DFT results

[DFT-PBEsol] TlBiS2 in R-3m, uniaxial strain ε = -2.4% along [11-20]: volume = 26 Å³ per atom [lab value: unstrained TlBiS2 (R-3m): volume 26.59 Å³/atom (295 K, diffraction)]
[DFT-PBEsol] GeSb2O6 in R3: lowest optical phonon at the zone centre (negative if imaginary) = 98.11 cm⁻¹
[CHGNet 0.3.0+D3(BJ) (machine-learned potential)] wurtzite AlN in P63mc, -1.6% biaxial strain in the (10-10) plane: volume = 10 Å³ per atom [lab value: unstrained AlN (P63mc): volume 10.43 Å³/atom (diffraction)]
[DFT (LDA)] PbZnTe2 in P3m1 (remark: doubtful: the gap is so narrow that the bands may be inverted): mean electron effective mass = 0.28 electron masses